Within DFT-LDA, AuSn in P-6m2 (on the lattice of AuAl) is found to have a density of states within about 0.2 eV of the Fermi level of 0.445 states/eV per atom. Ti8Fe2ZnCd in I4/mmm (+1.5% uniaxial strain along [001], other dimensions held) was studied in vdW-DF-cx, where its density of states within about 0.4 eV of the Fermi level equals 0.850 states/eV per atom. Within PET-OMat-S (machine-learned potential), NbTa4Mo in P3m1 is found to have a lowest optical phonon at the zone centre (negative if imaginary) of 100.2 cm⁻¹. Ti3WC4 in Amm2, orthorhombic was studied in r2SCAN meta-GGA, where its volume equals 13 Å³/atom. Within r2SCAN+rVV10, NiCo2Al in P4/mmm, tetragonal is found to have a volume of 11 Å³/atom. ZrAsSe in C2/m was studied in GGA-PBEsol, where its volume equals 20 Å³/atom. Within DFT-LDA, V3Pd2 in I4/mmm (on the lattice of V3Au2) is found to have a density of states within about 0.2 eV of the Fermi level of 0.976 states/eV per atom. Within DFT-LDA, AlB3P2As2 in P3m1, trigonal (under biaxial strain of +2% in the (0001) plane) is found to have a density of states within about 0.2 eV of the Fermi level of 0.124 states/eV per atom, an energy relative to the unstrained cell of 7.983 meV/atom and a mean in-plane stress, positive in tension of 4.944 GPa. Cs2LiNaS2 in C2/m, monoclinic was studied in DFT-LDA, where its formation energy equals -1.2 eV/atom. Within GGA-PBEsol, Ga2CdO4 in P-42m, tetragonal (remark: without LO-TO splitting) is found to have a highest zone-center phonon frequency of 661 cm-1. Ga4SrBa3Si4 in P-6m2, hexagonal (uniaxial [0001] strain of -0.75%) was studied in r2SCAN meta-GGA, where its density of states within about 0.4 eV of the Fermi level equals 0.401 states/eV per atom, its energy relative to the unstrained cell equals 0.399 meV/atom and its uniaxial stress, positive in tension equals -0.626 GPa. Within PET-OMat-S (machine-learned potential), Al4YMg in P-3m1, trigonal is found to have a volume of 19 Å³/atom. RhMnTiGe in F-43m, cubic was studied in HSE06 hybrid DFT (remark: without LO-TO splitting), where its highest zone-center phonon frequency equals 284 cm-1. Within r2SCAN+D4, CdZnS2 in P-4m2, tetragonal is found to have a volume of 22 Å³/atom. Within HSE06 hybrid DFT, VInO4 in Cmcm, orthorhombic (uniaxial [100] strain of +1.6%, laterally clamped) is found to have a theoretical band gap of 4.6 eV. Within HSE06 hybrid DFT, Pt6Fe3Sc2Zr in C2/m, monoclinic is found to have a formation energy of -1.0 eV/atom. Within DD-PBE0, BiYNa2TeSe3 in Pm, monoclinic is found to have a theoretical band gap of 2.4 eV. TiCsO6I in P312, trigonal (biaxially strained by -3% in the (0001) plane, cell otherwise fixed) was studied in MACE-MPA-0+D3(BJ) (machine-learned potential), where its energy relative to the unstrained cell equals 20.25 meV/atom and its mean in-plane stress, positive in tension equals -6.508 GPa. Within HSE06 hybrid DFT, PbTl2Cl4 in C2/m, monoclinic is found to have a highest zone-centre vibration of the computed cell of 196.0 cm⁻¹. When unstrained CdSnAs2 (I-42d) is measured, the thermal conductivity is 7.5 W/(m K) (polycrystal, 300 K). When unstrained CdSnAs2 (chalcopyrite, I-42d) is measured, the thermal conductivity is 4 W/(m K) (300 K). CdSnAs2 in P-4m2 (+1.2% biaxial strain in the (001) plane) was studied in GGA-PBEsol, where its lowest optical phonon at the zone centre (negative if imaginary) equals 41.48 cm⁻¹, its mean lattice thermal conductivity at 300 K equals 9.135 W/(m K), its lattice thermal conductivity across the c axis at 300 K equals 9.724 W/(m K), its lattice thermal conductivity along the c axis at 300 K equals 7.958 W/(m K) and its mean lattice thermal conductivity at 300 K with a single isotope of each element equals 9.368 W/(m K). Within MACE-MPA-0 (machine-learned potential), NiRuMoW in Pmm2, orthorhombic (remark: without LO-TO splitting) is found to have a highest zone-center phonon frequency of 180 cm-1. Cu2AgAsS4 in Pmn21, orthorhombic was studied in r2SCANh, where its theoretical band gap equals 1.0 eV. RbTlO2 in R-3m was studied in GGA-PBEsol, where its elastic constant C33 equals 133.2 GPa, its elastic constant C44 equals 29.72 GPa, its Poisson's ratio (Hill average) equals 0.334, its longitudinal speed of sound in a polycrystal equals 3.875 km/s, its transverse speed of sound in a polycrystal equals 1.933 km/s and its elastic Debye temperature equals 252.9 K. Within HSE06 hybrid DFT, WMoGe4 in C2/m is found to have a volume of 15 Å³/atom. PbInTe in R-3m, rhombohedral was studied in DFT-LDA (remark: without LO-TO splitting), where its highest zone-center phonon frequency equals 174 cm-1. Within OFR2, RhZr3Hf2 in R-3m, rhombohedral is found to have a theoretical band gap of 0.0 eV. Sn2Hf3S5Se5 in P3m1, trigonal was studied in B1WC, where its theoretical smallest direct gap equals 2.114 eV. Within GGA-PBEsol, Hf2ZrVN4 in P3m1 (remark: without LO-TO splitting) is found to have a highest zone-center phonon frequency of 658 cm-1. Within GGA-PBEsol, GaIn3N2As2 in Cm, monoclinic (under biaxial strain of -0.5% in the (010) plane) is found to have a volume of 20 Å³/atom. BaSi2 in P6/mmm, hexagonal was studied in GGA-PBEsol, where its density of states within about 0.2 eV of the Fermi level equals 0.580 states/eV per atom and its mean Fermi velocity equals 5.491 10⁵ m/s. Cu2HgGeS2Te2 in Fmm2 (+0.8% biaxial strain in the (010) plane) was studied in r2SCAN+SOC, where its volume equals 24 Å³/atom. Within r2SCAN meta-GGA, MgZnSn2As4 in Pc (remark: without LO-TO splitting) is found to have a highest zone-center phonon frequency of 297 cm-1.